DFT results

* In1 N6 Sc2 Y3 (No. 8): GGA-PBEsol average volume per atom 13.0 Å3/atom
* Cu4 O1 S1 (No. 215): r2SCAN+rVV10 calculated VBM–CBM gap 1.43 eV
* LiAlH4 (P-43m), +1.5% biaxial strain in the (110) plane, other dimensions held: HSE06@PBE calculated minimum direct energy gap 6.486 eV
* Cu1 In2 (No. 38), at 2 GPa: LDA average DOS within approximately ±0.2 eV of the Fermi level 0.378 states/eV per atom
* In1 N3 Sc2 (No. 71): GGA-PBE (remark: without LO-TO splitting) top zone-centre optical mode 532 1/cm
* fcc Ca (Fm-3m): SevenNet-l3i5 (machine-learned potential) average volume per atom 42.3 Å3/atom [measured: volume = 43.63 Å³/atom (299 K, diffraction)]
* Ge4 Nb1 Ti1 (No. 22): r²SCAN average DOS within approximately ±0.2 eV of the Fermi level 0.323 states/eV per atom
* Br1 F4 P1 (No. 129): LDA calculated VBM–CBM gap 2.37 eV
* ordered Hg0.5Cd0.5Se (No. 156), at 3 GPa: GGA-PBE relative volume variation -5.760 %
* C1 Ge2 Si2 Sn1 (No. 8), +1.12% shear deformation between [001] and [010]: LDA average DOS within approximately ±0.2 eV of the Fermi level 0.159 states/eV per atom, energy relative to the unstrained structure 0.546 meV atom⁻¹, shear stress τ 0.853 GPa
* Cr1 O4 V1 (No. 109), +2.25% shear deformation between [100] and [001]: LDA magnetic moment per atom 0.50 μB/atom
* 2H-AlN: GGA-PBEsol formation energy from the elements -1.45 eV/atom [measured: formation enthalpy = -318 kJ/mol (hexagonal, 298 K)]